Calculated properties

TPSS run on Al2S2Te (I41md) finished: formation enthalpy = -0.91 eV/atom
BLYP run on rock-salt potassium bromide (remark: without LO-TO splitting) finished: highest phonon wavenumber at q = 0 (without LO–TO splitting) = 93 cm-1 [measured: KBr (Fm-3m): highest zone-centre phonon 115 cm⁻¹ (film, far-infrared transmission)]
DFT-PBEsol run on cubic tritin tetranitride (I-43d), at a pressure of 20 GPa finished: volume per atom = 11.2 A^3/atom
DFT-PBEsol run on aphthitalite (K1.5Na0.5SO4), at a pressure of 2.5 GPa finished: lowest Γ-point phonon frequency excluding acoustic modes (imaginary reported as negative) = 50.04 cm-1, mean electronic dielectric constant ε_∞ = 2.438, polarization-averaged long-wavelength refractive index = 1.562, optical birefringence (extraordinary minus ordinary) = 0.018 [measured: K1.5Na0.5SO4 (aphthitalite, P-3m1) at ambient pressure: refractive index 1.492 (at 589 nm, along c); K1.5Na0.5SO4 (glaserite, P-3m1) at ambient pressure: size of the birefringence 0.006]